* PuTe (space group Pm-3m): BLYP volume per atom 30.6 Å³/atom; vs observed: PuTe (Fm-3m): volume 29.09 Å³/atom (diffraction)
* Zr4GaSiC2 (space group P-6m2): PET-OMat-S (machine-learned potential) volume per atom 16.7 Å³/atom
* tetragonal Co5 Pd4 (space group I4/mmm): SOGGA volume per atom 12.3 Å³/atom
* trigonal Na2 P2 Th1 (space group P-3m1): r²SCAN volume per atom 24.6 Å³/atom
* orthorhombic C2H2N2O (space group Pnma): r2SCAN+D3(BJ) (remark: doubtful: it relaxed to a cell whose proportions differ from the given one's by over 8%) volume per atom 10.8 Å³/atom
* orthorhombic In2 P1 Sb1 (space group Pmc2_1): HSE volume per atom 30.0 Å³/atom
* rhombohedral Be2 S7 Zn5 (space group R3m): GGA-PBEsol volume per atom 17.8 Å³/atom
* orthorhombic S (space group C222_1): LDA volume per atom 21.8 Å³/atom; vs observed: S (Fddd): volume 26.15 Å³/atom (293 K, diffraction)
* tetragonal O4 Se1 Zn1 (space group I4_1/a): GGA-PBEsol (remark: doubtful: it relaxed to a cell whose proportions differ from the given one's by over 8%) volume per atom 12.7 Å³/atom
* Ga4TeSeS2 (space group P1): HSE06+D3 volume per atom 24.9 Å³/atom
* SrVO3 (space group P21/m): BEEF-vdW volume per atom 15.8 Å³/atom; vs observed: SrVO3 (Pm-3m): volume 11.33 Å³/atom (diffraction)
* monoclinic C2 N3 Ti8 (space group C2/m), under 6 GPa: GGA-PBEsol volume per atom 11.3 Å³/atom
* Ta3V2CN4 (space group P3m1): r2SCAN+SOC volume per atom 10.1 Å³/atom
* rhombohedral Ag1 Se8 V6 (space group R-3): r²SCAN volume per atom 19.2 Å³/atom
* monoclinic Ba2 Ir1 O4 (space group P2/m): SevenNet-0 (machine-learned potential) volume per atom 19.9 Å³/atom
* monoclinic Ba4 Bi5 Sn2 (space group P2/m): r²SCAN volume per atom 38.3 Å³/atom
* rhombohedral In1 Pt6 (space group R-3): GGA-PBEsol volume per atom 15.8 Å³/atom
* tetragonal Ag1 Ca1 Se2 (space group P4/mmm): r²SCAN volume per atom 23.6 Å³/atom
* orthorhombic Ag2 Co1 Cu6 Ni6 (space group Fmm2), under 2 GPa: PET-OMat-S (machine-learned potential) volume per atom 12.0 Å³/atom
* orthorhombic C4 Cu4 Lu3 Y1 (space group Pmm2): GGA-PBEsol volume per atom 14.7 Å³/atom
* rhombohedral Ge2 H2 S3 (space group R-3): HSE06+D3 volume per atom 21.8 Å³/atom
* orthorhombic Cu1 Mo1 Nb1 Ti1 (space group Pmmm), +1% biaxial strain parallel to (001): SevenNet-l3i5 (machine-learned potential) volume per atom 15.9 Å³/atom
* orthorhombic Cr1 Cu1 O4 (space group Cmcm), uniaxially strained by +1.6% along [100]: GGA-PBEsol (remark: doubtful: this method may have relaxed the cell to another structure than the given one) volume per atom 11.6 Å³/atom
* TaRuCo2 (space group P4/mmm): LDA volume per atom 12.2 Å³/atom